compound  symmetry  case  method  remark  volume [Å3/atom]  measured
SnGe4O9  C2  -  MACE-MPA-0 (machine-learned potential)  -  13  -
Ti2WNi  Fm-3m, no. 225  -  DFT (LDA)  -  14  -
Ba2VO4  I4/mmm, no. 139  -  HSE03  -  15  -
Tl2NaInF6  I4/m, no. 87  -  DFT (LDA)  -  15  -
In4NAs3  P3m1, no. 156  at 1.5 GPa  DFT-PBEsol  -  24  -
ordered Si0.5Sn0.5  Pmma, no. 51  -  DFT-r2SCAN  -  27  -
ordered Ga0.5Al0.5Sb  P3m1, no. 156  +1% uniaxial strain along [0001]  DFT-PBEsol  -  29  -
Zn3Al3Sb2AsSe3  Cm, no. 8  -  r2SCAN+D3(BJ)-ATM  -  25  -
NiSi2P3  Imm2  +2% uniaxial strain along [100]  DFT (LDA)  -  17  -
SiIn  Amm2, no. 38  -  DFT-r2SCAN  -  21  -
2H-WSe2  P63/mmc, no. 194  -  rev-vdW-DF2  -  21  volume = 20.26 Å³/atom (diffraction)
TaCu3  Pm-3m, no. 221  -  rVV10  -  14  -
YZn2AlSi  Imm2  -  r2SCAN+rVV10  -  17  -
InPS2Se2  P1, no. 1  -  DFT-PBEsol  -  26  -
La2Ni2AlSi  P4mm, no. 99  -  DFT-PBEsol  -  20  -
Ga3BP3Sb  P3m1, no. 156  -  DFT-r2SCAN  -  20  -
BaAl2Se4  Cccm, no. 66  -  PET-MAD-S 1.6+D3(BJ) (machine-learned potential)  -  29  -
NiAuIn4  P4/mmm, no. 123  -  OFR2  -  21  -
Zn6Te5S  Cm, no. 8  -  PET-OMat-S+D3(BJ) (machine-learned potential)  -  26  -
PdAgC2  P63/mmc, no. 194  -  r2SCAN+rVV10  -  13  -
Mg2Y3Lu  P4/mmm, no. 123  -  DFT-HSE06  -  29  -
Nb2VAu9  P-3m1  -  DFT-PBEsol  -  17  -
ZrNb3Ti4Ge4  Amm2, no. 38  -  HISS  -  16  -
Ag2HgGeSe2Te2  Fmm2  -  SG4  -  28  -
TiCu2Al  Fm-3m, no. 225  +3% uniaxial strain along [110]  DFT (LDA)  -  13  unstrained TiCu2Al (Fm-3m): volume = 13.66 Å³/atom (diffraction)
NaAuF6  R-3m  at 1.5 GPa  DFT-HSE06  -  13  -
Ag2Cu5Al  I4/mmm  -  DFT-r2SCAN  -  13  -
HfZrTa2V4Ge4  I4mm, no. 107  -  DFT (LDA)  -  15  -
ordered Si0.125Ge0.875  P-4m2, no. 115  -  DFT-r2SCAN  -  22  -
L12 FePd3  -  -  PET-OMat-S (machine-learned potential)  -  15  -
HgMnSe2  R3m, no. 160  -  DFT-r2SCAN  not the ground state  28  -
CsNbO3  P4mm, no. 99  -  DFT-r2SCAN  -  18  CsNbO3 (P21/c): volume = 18.67 Å³/atom (diffraction)